Calculated properties

Formula & Space group & Case & Method & Remark & Result & experiment \\
\hline
zirconium oxide (ZrO$_2$) & P4$_2$/nmc & - & HSEsol & - & ΔE$_f$ -3.67 eV atom⁻¹ & ZrO2 (phase not stated): formation enthalpy -1100.6 kJ/mol (298 K) \\
barium tantalum selenide (Ba$_3$Ta$_2$Se$_9$) & P2$_1$/c & - & BEEF-vdW & - & ΔE$_f$ -1.32 eV atom⁻¹ & - \\
Li2O & Fm-3m & - & DFT-PBEsol & - & unit cell dimension a 4.583 Å & a = 4.628 Å (antifluorite) \\
potassium oxide (K$_2$O$_2$) & Cmce & - & rev-vdW-DF2 & - & unit cell dimension a 6.732 Å; b 6.963 Å; length of lattice vector c 6.436 Å & a = 6.736, b = 7.001, c = 6.479 Å (diffraction, on the paper's own axes) \\
cubic Lu$_2$O$_3$ & - & - & BEEF-vdW & - & unit cell dimension a 10.500 Å & a = 10.391 Å \\
cubic ZrBaO$_3$ & - & - & r2SCANh & - & compression modulus 168 GPa & - \\
HoAu$_3$ intermetallic & Pmmn & - & hybrid DFT (HSE06) & - & ΔE$_f$ -0.73 eV atom⁻¹ & - \\
barium yttrium zinc oxide (BaY$_2$ZnO$_5$) & Pnma & - & hybrid DFT (HSE06) & - & static k value 20.3 & static permittivity 15.4 (ceramic, microwave frequency) \\
CuAs2O4 & P42/mbc & - & BEEF-vdW & - & spin moment at the Cu site 0.61 Bohr magnetons & - \\
BaV$_2$O$_8$Se & Pnma & - & r2SCAN+D4 & - & cell volume per atom 13.9 Å³/atom & volume 14.02 Å³/atom (296 K, diffraction) \\
PtSe2 & P-3m1 & - & revTPSS & - & cell volume per atom 21.4 Å³/atom & volume 20.18 Å³/atom (diffraction) \\
ZnBi$_2$B$_2$O$_7$ & Pba2 & - & RPBE & - & G$_{iso}$ 40.4 GPa; orientation-averaged Young's modulus 102 GPa; polycrystalline Poisson's ratio ν 0.263; elastic constant C$_{11}$ 134 GPa; elastic constant C$_{12}$ 38.1 GPa; elastic constant C$_{13}$ 45.8 GPa & - \\
LaCu2 & P6/mmm & - & DFT (r2SCAN) & - & ΔE$_f$ -0.20 eV atom⁻¹ & - \\
cesium hafnium fluoride (Cs$_2$HfF$_6$) & P$\bar{3}$m1 & - & HSEsol & the highest of several in any direction & ω$_{LO}$(q → 0) 541 1/cm & - \\
delafossite CuGaO2 & R-3m & - & LAK & - & unit cell dimension a 3.014 Å; length of lattice vector c 17.341 Å & a = 2.98, c = 17.1 Å (delafossite) \\
CaC2-type LuC2 & I4/mmm & - & hybrid DFT (HSE06) & - & cell volume per atom 12.8 Å³/atom & - \\
cesium mercury tin sulfide (Cs$_2$HgSn$_3$S$_8$) & P2$_1$2$_1$2$_1$ & r2SCAN+rVV10 optimized structure & an optimally tuned hybrid with spin-orbit coupling & - & theoretical energy band gap 3.20 eV & band gap 2.72 eV (orthorhombic) \\
skutterudite Os$_4$LaSb$_{12}$ & - & - & DFT (LDA) & - & compressional wave velocity v$_p$ 4.47 km s⁻¹; shear-wave speed 2.46 km s⁻¹; Debye temperature θ$_D$ 284 K & Debye temperature 270 K (single crystal, calorimetric, relaxation calorimetry) \\
bismuth molybdenum oxide (Bi$_2$Mo$_3$O$_{12}$) & P2$_1$/c & - & DFT (r2SCAN) & - & ΔE$_f$ -1.92 eV atom⁻¹ & - \\
L21 SnCuRh$_2$ & - & - & HSE06+D3 & - & cell volume per atom 13.9 Å³/atom & volume 14.51 Å³/atom (diffraction) \\
rock-salt PbSe & Fm-3m & - & revPBE & - & ε$_{inf}$ 18.5 & electronic permittivity 25.2 (NaCl type, 77 K) \\
molybdenum bromide (MoBr$_3$) & Pmmn & - & MS2 & - & unit cell dimension a 6.115 Å; b 12.106 Å; length of lattice vector c 7.003 Å & a = 6.077, b = 11.442, c = 6.605 Å (298 K, diffraction, on the paper's own axes) \\
beta-AgI & P6$_3$mc & - & RPBE & - & compression modulus 19 GPa & bulk modulus 24 GPa (295 K) \\
zinc-blende BP & F-43m & - & optB88-vdW & - & unit cell dimension a 4.553 Å & a = 4.538 Å (sphalerite, 298 K, low-temperature form) \\
Ni3Sn-type Mg$_{0.75}$Cd$_{0.25}$ & - & - & B3LYP & - & Debye temperature θ$_D$ 281 K & Debye temperature 290 K (measured at about half the Debye temperature) \\
zinc-blende CdTe & F-43m & - & DFT-PBEsol & - & ΔE$_f$ -0.38 eV atom⁻¹ & formation enthalpy -99.6 kJ/mol, or -0.516 eV/atom (298 K) \\
demicheleite-(Cl) (BiSCl) & - & - & revTPSS & - & theoretical energy band gap 2.01 eV & band gap 1.9 eV (powder) \\
K2WO4 & C2/m & - & r2SCAN+D3 & - & unit cell dimension a 12.301 Å; b 6.031 Å; length of lattice vector c 7.465 Å; β 115.38 degrees & a = 12.39, b = 6.105, c = 7.56 Å (crystal structure determination, on the paper's own axes) \\
K$_2$Si$_2$O$_5$ & Cc & - & vdW-DF3-opt2 & - & unit cell dimension a 16.271 Å; b 11.267 Å; length of lattice vector c 9.920 Å; β 115.84 degrees & - \\
AuI & P42/ncm & - & vdW-DF2 & it relaxed far from the starting structure & unit cell dimension a 5.088 Å; length of lattice vector c 12.412 Å & a = 4.355, c = 13.709 Å (295 K, synchrotron powder XRD) \\
KAg2PS4 & I-42m & - & HSEsol & - & ΔE$_f$ -0.59 eV atom⁻¹ & - \\
B33 PdZr & - & - & vdW-DF-cx & - & ΔE$_f$ -0.67 eV atom⁻¹ & PdZr (Cm): formation enthalpy -0.6353 eV/atom (high-temperature mixing calorimetry at 1400 K) \\